crystal & symmetry & experiment & functional & volume [Å³/atom] \\
\hline
cadmium thiogallate (CdGa2S4) & - & volume = 22.37 Å³/atom (diffraction) & DFT-r2SCAN & 22.9 \\
KPt2ScS6 & P-31m & - & r²SCAN+rVV10 & 24.3 \\
RbLiOs2O6 & P63/mmc & - & DFT-r2SCAN & 13.3 \\
hexagonal Cs3IPt & P-6m2 & - & r²SCAN+rVV10 & 45.8 \\
orthorhombic ferric chloride & Pnnm & FeCl3 (R-3): volume = 23.12 Å³/atom (diffraction) & r²SCAN+rVV10 & 21.2 \\
tetragonal CrO5Sr3 & P4/mmm & - & r²SCAN+U & 14.1 \\
rhombohedral CeIn2Rh4Sm & R-3m & - & DFT-PBE & 19.1 \\
Na4SnSe4 & P-421c & - & DFT-PBE & 28.0 \\
orthorhombic iron(II,III) oxide & Imma & Fe3O4 (Fd-3m): volume = 10.56 Å³/atom (diffraction) & r²SCAN+rVV10 & 10.3 \\
Li2Fe2MoO5 & Cm & - & r²SCAN+U & 9.8 \\
marcasite-type ruthenium diphosphide & Pnnm & volume = 14.42 Å³/atom (diffraction) & DFT-r2SCAN & 14.6 \\
monoclinic tungsten tetrachloride & P21/c & - & r²SCAN+U+rVV10 & 23.8 \\
rhombohedral KLi2Sb & R-3m & - & r²SCANh & 27.9 \\
tetragonal H5PdRb3 & P4/mbm & volume = 20.24 Å³/atom (diffraction) & DFT-PBE & 20.8 \\
tetragonal GaPt3 & P4/mbm & volume = 14.76 Å³/atom (diffraction) & DFT-r2SCAN & 15.0 \\
rhombohedral Cl3LiV & R3c & - & r²SCAN+U & 19.7 \\